DFT results

crystal & symmetry & case & method & remark & top zone-centre optical mode [cm^-1] & expt. \\
\hline
tetragonal ordered W₀.₅Mo₀.₅O₃ & P4mm & - & PBEsol & without LO-TO splitting & 1009 & - \\
hexagonal Sc₂TlPAs₂ & P6̄m2 & - & SevenNet-l3i5 (machine-learned potential) & without LO-TO splitting & 340 & - \\
orthorhombic Ag₄GeSiSb₄ & Amm2 & - & PET-OMAD-S (machine-learned potential) & without LO-TO splitting & 350 & - \\
tungsten disulfide & - & free-standing 2D crystal, uniaxial ε = -0.5% along the shortest lattice translation & Stillinger-Weber (force field) & without LO-TO splitting & 486 & - \\
tetragonal tungsten trioxide & P4/nmm & - & PBEsol & without LO-TO splitting & 1035 & - \\
trigonal YAl₃Ga₂N₆ & P3m1 & -3.6% (0001) biaxial strain, out-of-plane dimension fixed & PET-OMat-S (machine-learned potential) & without LO-TO splitting & 776 & - \\
antiperovskite Y₃InC & - & -1.2% equibiaxial strain in (110) & PET-OMat-S (machine-learned potential) & without LO-TO splitting & 349 & - \\
tetragonal PbCd₄S₅ & I4/mmm & - & PET-MAD-S 1.6 (machine-learned potential) & without LO-TO splitting & 285 & - \\
hexagonal Cu₂SnBi & P6̄m2 & - & PET-OMat-S (machine-learned potential) & without LO-TO splitting & 212 & - \\
defect chalcopyrite cadmium thioaluminate & - & - & PBE & without LO-TO splitting & 431 & highest zone-centre phonon = 449 cm⁻¹ (single crystal, Raman scattering) \\
orthorhombic indium(I) chloride & Cmcm & uniaxially strained by -2.4% along [010] & PBEsol & without LO-TO splitting & 139 & - \\
GeSe & - & sheet & PBEsol & without LO-TO splitting & 235 & - \\
ZrGeTe & P4/nmm & +2.4% uniaxial strain along [001], other dimensions held & PBE+D3(BJ) & without LO-TO splitting & 233 & - \\
VW3Ge2Si6 & Cm & - & PET-MAD-S 1.6 (machine-learned potential) & without LO-TO splitting & 426 & - \\
h-boron nitride & P6₃/mmc & uniaxially strained by -2.4% along [11̄00] & rev-vdW-DF2 & without LO-TO splitting & 1412 & unstrained BN (hexagonal layered (h-BN), P63/mmc): highest zone-centre phonon = 1365 cm⁻¹ (powder, Raman spectroscopy) \\
monoclinic InAg₇S₄ & C2/m & - & LDA & without LO-TO splitting & 406 & - \\
monoclinic FeMn₂Ni & P2/m & - & PET-OMat-S (machine-learned potential) & without LO-TO splitting & 277 & - \\
rock-salt potassium chloride & - & - & PBE & without LO-TO splitting & 126 & highest zone-centre phonon = 145.4 cm⁻¹ \\
monoclinic ordered Ge₀.₁₂₅Si₀.₈₇₅ & Cm & - & PET-MAD-S 1.6 (machine-learned potential) & without LO-TO splitting & 503 & - \\
rhombohedral B₄P₂AsSb & R3m & - & PBE & without LO-TO splitting & 779 & - \\
orthorhombic CoPt₂Ni & Pmmm & - & EAM (force field) & without LO-TO splitting & 245 & - \\
rhombohedral MgInAlO₄ & R3m & - & MACE-MPA-0 (machine-learned potential) & without LO-TO splitting & 670 & - \\
titanium dioxide-II & - & - & SevenNet-l3i5+D3(BJ) (machine-learned potential) & without LO-TO splitting & 790 & TiO2 (rutile, P42/mnm): highest zone-centre phonon = 826 cm⁻¹ (single crystal, B2g mode) \\
Bi4Te2Se & R-3m & - & GFN1-xTB (tight binding) & without LO-TO splitting & 186 & - \\